Simulation summary

## AgMgInTe$_{3}$ (#8)
r2SCAN meta-GGA results
volume per atom: 34.0 Å3/atom

## Zr4MoN4 (I4/m)
PET-OMAD-S (machine-learned potential) results
G$_{VRH}$: 116.3 GPa
polycrystalline Young's modulus (Hill): 296.1 GPa
elastic constant C$_{11}$: 377.7 GPa
elastic constant C$_{12}$: 184.3 GPa
elastic constant C$_{13}$: 87.22 GPa
elastic constant C$_{33}$: 484.5 GPa

## Nb$_{3}$Fe (#123)
MACE-MPA-0 (machine-learned potential) results
elastic constant C$_{44}$: 43.81 GPa
Voigt-Reuss-Hill Poisson ratio ν$_{VRH}$: 0.373
polycrystalline P-wave velocity: 5.711 km s⁻¹
shear sound speed (polycrystalline): 2.569 km s⁻¹
Debye temperature Θ$_{D}$ from the average sound velocity: 338.5 K

## CrCo$_{2}$ (#62), on the lattice of CrRh2
DFT (PBEsol) results
remark: doubtful
spin polarisation near the Fermi level: -33.96 %
maximum local spin moment: 1.881 μB
Voigt-Reuss-Hill Poisson ratio ν$_{VRH}$: -0.438
polycrystalline P-wave velocity: 3.812 km s⁻¹
shear sound speed (polycrystalline): 3.079 km s⁻¹
Debye temperature Θ$_{D}$ from the average sound velocity: 415.6 K

## purple plague (AuAl2) (Fm-3m), -1% biaxial strain in the (111) plane
BEEF-vdW results
volume per atom: 18.6 Å3/atom
lab value: unstrained AuAl2 (Fm-3m): volume 18.00 Å³/atom (diffraction)

## PbMgSnS$_{3}$ (#156)
r2SCAN meta-GGA results
directional harmonic mean hole mass ⟨1/m$_{h}$*⟩⁻¹: 0.236 m₀

## Mg3Al2SiO8 (Cm), -0.5% biaxial strain in the (010) plane
DFT (PBEsol) results
calculated E$_{g}$^dir: 3.566 eV

## Mo$_{4}$PtNi (#10)
r2SCAN meta-GGA results
average distance from the Mo site to its 12 nearest neighbors: 2.775 Å

## YScTaNbO$_{8}$ (#3)
r2SCAN meta-GGA results
calculated E$_{g}$^dir: 4.370 eV

## In$_{4}$NP$_{2}$As (#121)
HSE06 hybrid DFT results
remark: doubtful: it includes the strain energy of another functional's geometry
total energy with respect to the Pmm2 configuration with 29% unlike-atom pairs: -24.43 meV/atom

## Ni$_{2}$Cu$_{4}$SnSb$_{7}$ (#6)
DFT (PBEsol) results
density of states N(E) averaged over approximately E$_{F}$ ± 0.4 eV: 0.424 states/eV per atom

## Hf$_{2}$Ir$_{2}$CoNiAl$_{2}$ (#115)
mBEEF results
total magnetic moment per atom: 0.15 μ_B/atom

## Sc$_{6}$WO$_{12}$ (#148), -1% uniaxial strain along [1-100]
r2SCAN meta-GGA results
remark: doubtful
average electron effective mass: 4.43 m₀

## TiRh$_{7}$ (#225), +2% biaxial strain in the (110) plane, other dimensions held
r2SCAN meta-GGA results
remark: doubtful
strain energy E$_{s}$: 21.20 meV/atom

## In$_{5}$AlP$_{3}$Sb$_{3}$ (#156)
r2SCAN meta-GGA results
reflectance R at λ = 589 nm: 36.88 %
refractive index n (λ = 589 nm): 3.940
extinction coefficient at 589 nm: 0.751
refractive index n (λ = 193 nm): 1.031
extinction coefficient at 193 nm: 2.350

## HfNb3Co8Al4 (Pm-3m)
AM05 results
density of states N(E) averaged over approximately E$_{F}$ ± 0.4 eV: 0.645 states/eV per atom
spin polarisation near the Fermi level: 10.53 %
maximum local spin moment: 0.845 μB